| compound | symmetry | system | theory | remark | result | experiment |
|---|---|---|---|---|---|---|
| Au3PtZrLu | No. 8 | at 4 GPa | revPBE | - | density of states at the Fermi level 0.356 states/eV per atom | - |
| TiCr3O6 | R3 | - | PBE+rVV10L | - | density of states at the Fermi level 0.375 states/eV per atom; degree of spin polarisation around EF -100 %; maximum spin magnetic moment on a single atom 2.637 μ_B | - |
| NbHf3C4 | No. 221 | - | PBE | doubtful | density of states at the Fermi level 0.193 states/eV per atom | - |
| Al2PN | No. 115 | at the lattice parameters of Ga2PN | PBEsol | - | density of states at the Fermi level 0.096 states/eV per atom | - |
| NbTiO4 | No. 119 | at 7.5 GPa | PBE | - | density of states at the Fermi level 0.649 states/eV per atom | - |
| zinc-blende TaN | F-43m | - | PBE | - | density of states at the Fermi level 0.705 states/eV per atom; mean Fermi speed 3.619 10⁵ m/s | - |
| ScAg4 | I4/m | at 8 GPa | WC | - | density of states at the Fermi level 0.327 states/eV per atom | - |
| face-centered cubic nickel | - | - | rSCAN | - | density of states at the Fermi level 1.246 states/eV per atom; mean Fermi speed 3.609 10⁵ m/s; degree of spin polarisation around EF -76.59 %; maximum spin magnetic moment on a single atom 0.715 μ_B | ordered moment = 0.62 μB (for Ni, neutron scattering) |